Experiment gives unstrained NiSi (Pnma) a volume of 12.15 Å³/atom (diffraction). Within r2SCAN, ε-FeSi-type NiSi (-1.2% uniaxial strain along [001]) is found to have a volume per atom of 11.1 A^3/atom.

Within vdW-DF3-opt2, beta-KrF2 (P42/mnm) is found to have a lowest zone-center optical phonon frequency (negative if imaginary) of 40.49 cm^-1.

Within PBEsol, cubic Ga₂BaO₄ (Fd3̄m) is found to have a me* of 0.28 mₑ.

Within PBEsol, monoclinic BaSeI (C2/m) is found to have a calculated band gap of 0.49 eV.